First-principles data

| formula | symmetry | case | experimental value | functional | result |
|---|---|---|---|---|---|
| KFePdF6 | Pmna | transition: Néel | - | r2SCAN linear response | mean-field Néel temperature T_N from linear-response theory 861 K; linear-response Curie–Weiss temperature Θ$_{CW}$ -536 K; linear-response magnon bandwidth W 320 meV; spin-wave speed c from linear-response exchange parameters 38.9 km s⁻¹ |
| imiterite HgAg$_{2}$S$_{2}$ | - | spin-restricted | - | r²SCAN | formation energy -0.16 eV/atom |
| SrLi$_{2}$As$_{2}$ | I4/mmm | - | - | r2SCAN+rVV10 | magnetic moment 0.00 μ_B/atom |
| NbNa$_{7}$SiSe$_{8}$ | P-4 | - | - | G0W0@r2SCAN, before the exciton | calculated E$_{g}$ (G0W0, no excitonic correction) 3.33 eV |
| Sc$_{2}$H | P-3m1 | - | - | PBE | magnetic moment 0.00 μ_B/atom |
| Pd$_{3}$Na$_{2}$Se$_{4}$ | Fmmm | - | - | r²SCAN | cell volume per atom 25.4 Å^3/atom |
| Ti$_{2}$LiSi$_{2}$ | P4/mbm | - | - | r²SCAN | cell volume per atom 15.0 Å^3/atom |
| NiZnTl$_{2}$F$_{6}$ | P4/mmm | - | - | r2SCAN+U | mass per unit volume 7.77 g/cm³; energy relative to competing phases 1 meV/atom |
| Li$_{5}$SbTe | P4/mmm | - | - | PBE | magnetic moment 0.00 μ_B/atom |
| MnZnCsF$_{6}$ | Imma | - | - | r²SCAN | formation energy -2.87 eV/atom |
| Al$_{2}$ZnPd$_{2}$ (0001) surface | P-3m1 | - | - | r²SCAN | work function Φ 4.42 eV |
| Be$_{4}$Pt$_{4}$Ca | P4$_{2}$/n | - | - | r²SCAN | cell volume per atom 14.4 Å^3/atom |
| TlNaI$_{2}$ | I4/mcm | - | - | HSE06 | calculated direct band gap 2.39 eV |
| CsRb4AuAs2 | R-3m | - | - | r2SCAN+rVV10 | mass per unit volume 4.82 g/cm³; energy relative to competing phases -7 meV/atom; cohesion energy 2.29 eV/atom |
| K$_{2}$TeO$_{3}$ | P-3 | - | - | HSE06 | calculated energy band gap 4.76 eV |
| Bi$_{2}$OS$_{2}$ | P4/nmm | - | - | optB86b-vdW | formation energy -0.76 eV/atom |
| CsVO3 | Pbcm | - | - | HSE06 | calculated direct band gap 4.73 eV |
| NbK$_{2}$O$_{3}$F | I4mm | - | - | HSE06 | calculated direct band gap 3.99 eV |
| hexagonal NiCoP | P-62m | - | - | r²SCAN | bulk elastic modulus 237 GPa |
| Co$_{3}$B$_{2}$O$_{6}$ | C2 | - | - | r2SCAN+U | maximum local magnetic moment 2.63 Bohr magnetons; J$_{s}$ 0.00 T; lowest energy among non-FM spin configurations, referenced to FM -10 meV per magnetic atom |
| ZrHfO$_{2}$S$_{2}$ | P4mm | - | - | r2SCAN+rVV10 | mass per unit volume 7.48 g/cm³; energy relative to competing phases 20 meV/atom; cohesion energy 6.92 eV/atom |
| CuGdF$_{6}$ | I4/m | - | - | r²SCAN | magnetic moment 0.62 μ_B/atom |
| BPS4 | I222 | start: r²SCAN | BPS4 (alloy, Ibam): band gap = 3.3 eV (UV-vis-NIR spectroscopy) | G0W0@r2SCAN | smallest direct energy gap from single-shot GW with r²SCAN orbitals and eigenvalues 4.11 eV; difference between the direct and fundamental band gaps (G0W0 from r2SCAN) 0.20 eV |
| Mn$_{2}$Na$_{3}$Cl$_{8}$ | C2/c | - | - | r2SCAN+U | cell volume per atom 23.5 Å^3/atom |